Computed values

compound, space group, case, method, remark, result, measured
IrIn6Sn2O8, Fm-3m, -, SevenNet-0 (machine-learned potential), -, wavenumber of the lowest-lying optical phonon at the Brillouin zone centre (negative if imaginary) 56.48 cm⁻¹, -
wurtzite BN, -, -, DFT-LDA, -, energy difference ΔE with respect to the P63/mmc phase -45.63 meV per atom, -
tantalum oxide (Ta2O5), "Cmmm, #65", -1.5% (001) biaxial strain, SCAN, doubtful, average electron effective mass 0.42 mₑ, -
strontium copper fluoride (SrCuF3), "P2/m, #10", -, DFT (PBE), -, wavenumber of the lowest-lying optical phonon at the Brillouin zone centre (negative if imaginary) 40.14 cm⁻¹, -
Ni2SeO, P4/mmm, on the lattice of Ni2SO, DFT (PBEsol), -, magnetic moment per atom 0.0 Bohr magnetons per atom, -
ordered Ta0.5Nb0.5Sb, "Imm2, #44", -, PET-OMAD-S (machine-learned potential), -, volume per atom 21 Å³/atom, -
CdSeTe3Zn3, "P3m1, #156", under 1.5 GPa, MACE-MPA-0 (machine-learned potential), without LO-TO splitting, highest-frequency Γ mode without LO–TO splitting 191 cm⁻¹, -
gold indium antimonide (Au4In7Sb), "Amm2, #38", "uniaxial [010] strain of +3%, laterally clamped", vdW-DF2, doubtful, electronic density of states near the Fermi level (within about 0.4 eV) 0.340 states/eV per atom, -
gallium phosphide (GaP), "R-3m, #166", -1% (11-20) biaxial strain, r²SCAN+D4, -, volume per atom 20 Å³/atom, unstrained GaP (F-43m): volume 20.24 Å³/atom (diffraction)
cadmium zirconium oxide (CdZrO3), "R3c, #161", -, DFT (PBE), -, m_h* (harmonic average over directions) 2.316 mₑ, -
AsCNa2O7Sn, "P21/m, #11", -, DFT (PBEsol), -, length of lattice vector a 5.342 Å; cell length b 7.025 Å; lattice parameter c 9.277 Å; D_calc 3.469 g/cc; mean nearest-neighbour distance 1.708 Å; conventional unit-cell parameter β 90.64 °, -
ordered Ta0.5Nb0.5Co2, "R-3m, #166", +1.5% (0001) biaxial strain, DFT-LDA, -, magnetic moment per atom 0.0 Bohr magnetons per atom, -
lead oxide (PbO2), -, 2D form, HSE06@PBE, -, CBM depth below vacuum 7.0 eV, -
cadmium oxide (CdO), -, 2D form, DFT (PBE), -, work function 4.3 eV, -
niobium palladium phosphide (Nb4Pd3P8), "P-4m2, #115", under 12 GPa, AM05, -, electronic density of states near the Fermi level (within about 0.4 eV) 0.392 states/eV per atom, -
Li8S3O, Pm-3m, "+2.25% biaxial strain in the (001) plane, other dimensions held", PBEsol+D3(BJ), -, average electron effective mass 0.51 mₑ, -
Ag-In-Sn compound Ag2In2Sn, "Cm, #8", +1% (100) biaxial strain, DFT (PBE), -, volume per atom 23 Å³/atom, -
α-B, "R-3m, #166", applied [1-100]–[0001] shear of +1.2%, PBE0@PBE, -, calculated band-gap energy 2.5 eV, "unstrained B (phase not stated): band gap 1.56 eV (indirect, extrapolated to 0 K, optical absorption)"
cadmoselite (CdSe), -, -, r2SCAN meta-GGA, -, wavenumber of the lowest-lying optical phonon at the Brillouin zone centre (negative if imaginary) 33.98 cm⁻¹, -
yttrium thallium zinc phosphide (Y3TlZnP4), "P-43m, #215", -0.8% (001) biaxial strain, DFT (PBE), without LO-TO splitting, highest-frequency Γ mode without LO–TO splitting 300 cm⁻¹, -
B7N6Sb, "I-4m2, #119", -, SevenNet-l3i5 (machine-learned potential), -, volume per atom 7 Å³/atom, -
zirconium niobium nitride (Zr4NbN5), "R-3m, #166", -, r2SCAN meta-GGA, -, formation energy per atom -1.8 eV per atom, -
HfZrN, Cmmm, -1% uniaxial strain along [010], DFT (PBEsol), -, electronic density of states near the Fermi level (within about 0.2 eV) 0.459 states/eV per atom; strain energy E_s 1.534 meV per atom; applied uniaxial stress (σ > 0 for tension) -3.222 GPa, -
titanium iridium platinum silicide (Ti2IrPtSi4), "Pm, #6", +0.5% axial strain in the [010] direction, DFT (PBE), -, volume per atom 15 Å³/atom, -